With BLYP, we obtain for InSb2Se4Br (space group C2/m) (remark: it relaxed far from the starting structure) a unit cell dimension a of 29.327 angstrom, a b of 4.180 angstrom, a lattice constant c of 21.885 angstrom and a unit-cell angle β of 141.65 deg. In experiments on it, a = 20.772, b = 4.002, c = 11.939 Å (293 K, X-ray diffraction, on the paper's own axes).

Calculations on spinel Cr2CdO4 (space group Fd-3m) (at the r2SCAN+U geometry) with PBEsol (remark: on the structure from r²SCAN+U) yield an electronic part of the relative permittivity (εel) of 6.58. When Cr2CdO4 (Fd-3m) is measured, the electronic permittivity is 4.6 (cubic spinel, single crystal, infrared reflectivity fit).

With HSEsol, we obtain for cementite-type Pd3Si a unit cell dimension a of 5.758 angstrom, a b of 7.502 angstrom and a lattice constant c of 5.204 angstrom. Measurements on it find a = 5.735, b = 7.555, c = 5.26 Å (diffraction, on the paper's own axes).

With HSEsol, we obtain for rhombohedral V2Ba3O8 (space group R-3m) a ΔHf of -3.04 eV/atom.

With PBEsol, we obtain for orthorhombic CdEuGeSe4 (space group Ama2) a ΔHf of -0.86 eV/atom.

With SCAN, we obtain for CaF2 (space group Fm-3m) a unit cell dimension a of 5.415 angstrom. Experimentally, it has a = 5.46 Å (fluorite, 298 K).

Calculations on Na2SrGeS4 (space group R3c) with vdW-DF2 yield a mean atomic volume of 24.9 A^3/atom. Measurements on it find a volume of 23.15 Å³/atom (296 K, diffraction).

With HISS, we obtain for Rb2Zn3(SeO3)4 (space group P21/c) (on the r2SCAN structure) a theoretical Eg (direct) of 6.35 eV.